First-principles data

Task: estimate the r2SCAN result for monoclinic La2TeI4 (C2/m, monoclinic).
Answer: electronic permittivity by r2SCAN 6.25

Q: What does PBE+D3 give for tetragonal CCl4 (I-42m, tetragonal)?
A: The volume is 26 Å³/atom.

Q: What does PBE give for orthorhombic BaAu2P4 (Fddd, orthorhombic)?
A: The density is 6.56 g/cm³, the energy above competing phases is -39 meV/atom and the cohesive energy is 3.64 eV/atom.

Task: estimate the r2SCAN+rVV10 result for monoclinic LiMoCl4 (P2/m, monoclinic).
Answer: largest atomic moment 1.96 μB, magnetisation 0.00 T and lead of parallel spins over the best other order -68 meV per magnetic atom

Task: estimate the PBEsol against the same mixture result for triclinic K2Si4S9 (P1, triclinic) (compare: mixture).
Answer: energy in PBEsol above the mixture of its competing phases 52 meV per atom

Task: estimate the r2SCAN+U result for NaCuNiF6 (P-31c).
Answer: energy of formation -2.2 eV/atom

Task: estimate the PBE result for C15 GdPt2.
Answer: shear modulus 72.8 GPa and Young's modulus 189 GPa

Q: What does DD-r2SCANH with spin-orbit coupling give for tetragonal BaWO4?
A: The calculated band gap is 7.9 eV.

Q: What does r2SCAN+U give for LiCo2GeO5 (P-1)?
A: The largest atomic moment is 2.59 μB, the magnetisation is 0.00 T and the lead of parallel spins over the best other order is -27 meV per magnetic atom.

Q: What does r2SCAN+rVV10 give for monoclinic MgGa2Te4 (P2_1, monoclinic)?
A: The energy of formation is -0.5 eV/atom.

Q: What does r2SCAN+U give for orthorhombic ZnVSiO4 (Imma, orthorhombic)?
A: The volume is 10 Å³/atom.

Task: estimate the HSE06 result for trigonal LuCuTe2 (P3m1, trigonal).
Answer: calculated least direct gap 2.17 eV

Task: estimate the r2SCAN result for CaIrZn2 (Cmcm).
Answer: net moment 0.0 μB/atom

Q: What does HSE06 give for monoclinic RbAu2NbTe4 (P2, monoclinic) (spin-paired calculation)?
A: The calculated least direct gap is 1.28 eV and the density is 6.02 g/cm³.

Task: estimate the r2SCAN result for orthorhombic Y3Sc2Al5B20 (Cmmm, orthorhombic).
Answer: shear modulus 158 GPa and Young's modulus 369 GPa

Task: estimate the r2SCAN+rVV10 result for MgI2 (P63mc).
Answer: net moment 0.0 μB/atom

Task: estimate the r2SCAN result for cubic HfIr2Be (Fm-3m, cubic).
Answer: energy of formation -0.8 eV/atom

Q: What does HSE06 give for rhombohedral K4BeAs2 (R-3m, rhombohedral)?
A: The volume is 34 Å³/atom.
Experimentally, it has a volume of 34.33 Å³/atom (diffraction).

Task: estimate the r2SCAN result for YAuSi (P-6m2).
Answer: net moment 0.0 μB/atom

Q: What does r2SCAN give for trigonal LiScMo3O8 (P3m1, trigonal)?
A: The net moment is 0.0 μB/atom.

Q: What does r2SCAN give for orthorhombic MnSc2TaN4 (Cmcm, orthorhombic)?
A: The largest atomic moment is 3.18 μB, the magnetisation is 0.00 T, the size of the spin polarisation at Fermi level is 0.0 % and the lead of parallel spins over the best other order is -113 meV per magnetic atom.

Task: estimate the r2SCAN result for triclinic Sr2Ge5S12 (P1, triclinic).
Answer: energy of formation -0.8 eV/atom

Q: What does HSEsol give for orthorhombic RbAuTe (Pmma, orthorhombic)?
A: The calculated least direct gap is 1.46 eV, the density is 6.33 g/cm³ and the energy above competing phases is -56 meV/atom.

Q: What does r2SCAN+U give for trigonal KAgCrO4 (P-3m1, trigonal)?
A: The energy of formation is -1.5 eV/atom.